- Fe₂O₃(OH) (No. 12): r2SCAN+U cell volume per atom 9.0 Å^3/atom
- Li8Sb2Te (I4/mmm): PBEsol cell volume per atom 18.6 Å^3/atom
- PbMnO3 (R-3): r2SCAN+U cell volume per atom 15.8 Å^3/atom
- technetium(IV) oxide (No. 14): r2SCAN+rVV10 cell volume per atom 10.7 Å^3/atom
- Pb₂(SeO₃)(SeO₄) (No. 11): r2SCANh cell volume per atom 15.7 Å^3/atom
- MnSbF₈ (No. 15): r2SCAN+U+rVV10 cell volume per atom 12.8 Å^3/atom
- Hf₂ON₂ (No. 164): r²SCAN cell volume per atom 11.8 Å^3/atom
- SrMnO3 (C2/c): r2SCAN+U cell volume per atom 12.5 Å^3/atom [measured: SrMnO3 (P63/mmc): volume 11.64 Å³/atom (diffraction)]
- RbBiP₂O₇ (No. 1): r²SCAN cell volume per atom 16.3 Å^3/atom
- ordered Ta₀.₅Nb₀.₅B₂ (No. 191): PBE cell volume per atom 9.2 Å^3/atom
- plumbic oxide (No. 62): r²SCAN cell volume per atom 14.7 Å^3/atom [measured: PbO2 (P42/mnm): volume 13.87 Å³/atom (diffraction)]
- HoVO₃ (No. 62): r2SCAN+U cell volume per atom 11.1 Å^3/atom [measured: volume 11.35 Å³/atom (diffraction)]
- Ge₅Sb₄I₁₀ (No. 164): r2SCAN+rVV10 cell volume per atom 35.1 Å^3/atom
- δ-zinc(II) chloride: r2SCAN+rVV10 cell volume per atom 24.2 Å^3/atom [measured: ZnCl2 (P21/c): volume 25.10 Å³/atom (diffraction)]
- Rb₃Mn₄F₁₂ (No. 123): r²SCAN cell volume per atom 15.0 Å^3/atom
- gold(III) phosphate (No. 15): HSE06 cell volume per atom 14.7 Å^3/atom